Simulation summary

With HSE06@PBE, we obtain for the (110) surface of zinc-blende GaP [F-43m] (3.8 Å film) an ionization potential (IP) of 6.03 eV. Measurements on it find an ionisation energy of 6.01 eV ((110) face).
Calculations on a (110)-oriented surface of SnGeO4 [I41md] (film thickness 7.0 Å) with PBE yield an ionization potential (IP) of 8.03 eV.
Calculations on a (100)-oriented surface of TlGaSe2 [I4/mcm] (film thickness 15.6 Å) with LDA yield an ionization potential (IP) of 5.63 eV.
Calculations on a neutral Se-on-Ga antisite (next to 1 Al, 2 S and 1 Se) in a sheet of AlGa5Se3S3 (36-atom cell) with PBEsol (remark: doubtful) yield an ionization potential (IP) of 5.63 eV.
With HSE06@PBE, we obtain for a 2D form of BiSbGa2Te6 [Pm] (1L nanosheet) (remark: doubtful) an ionization potential (IP) of 4.97 eV.
Calculations on a (100)-oriented surface of Si2CN4 [Aea2] (film thickness 8.3 Å) with PBE yield an ionization potential (IP) of 6.51 eV.
Calculations on a (010)-oriented surface of chalcostibite CuSbS2 (film thickness 9.6 Å) with PBE yield an ionization potential (IP) of 5.03 eV. In experiments on CuSbS2 (Pnma), the ionisation energy is 4.98 eV (surface cleaned in vacuo, no thermal treatment, Sb- and S-rich surface, XPS).
With HSE06@PBE, we obtain for the (001) surface of rock-salt PbTe [Fm-3m] (9.6 Å film) an ionization potential (IP) of 4.66 eV. When PbTe (Fm-3m) is measured, the ionisation energy is 4.9 eV (photoemission threshold).
With PBE, we obtain for a (010)-oriented surface of alpha-CdP2 (film thickness 8.2 Å) an ionization potential (IP) of 4.88 eV.
Calculations on a 2D form of tetradymite-type Bi2Se2Te (2-layer stack) with PBE+D3(BJ) yield an ionization potential (IP) of 5.50 eV.
With PBE, we obtain for the (11-20) surface of YAlO3 [R-3c] (5.3 Å film) an ionization potential (IP) of 6.36 eV.
Calculations on a (11-20)-oriented surface of ZnSnAsSb [R3m] (film thickness 8.5 Å) with PBEsol yield an ionization potential (IP) of 4.67 eV.
With PBE, we obtain for a (001)-oriented surface of naumannite (Ag2Se) (film thickness 3.8 Å) an ionization potential (IP) of 4.53 eV.
With LDA, we obtain for a sheet of 3R-WS2 [R3m] (2 layers) (remark: doubtful) an ionization potential (IP) of 5.42 eV. In experiments on WS2 (R3m), the ionisation energy is 5.74 eV (film, 1 layer).
Calculations on a 2D form of bulk Janus 3R-MoSSe (2-layer stack) with HSE06@PBE (remark: doubtful) yield an ionization potential (IP) of 5.93 eV.
Calculations on the (110) surface of zinc-blende GaSb [F-43m] (17.3 Å film) with PBEsol yield an ionization potential (IP) of 4.49 eV. As measured, the (110) surface of GaSb (F-43m) has an ionisation energy of 4.79 eV (single crystal, (110) face, 1x1 surface).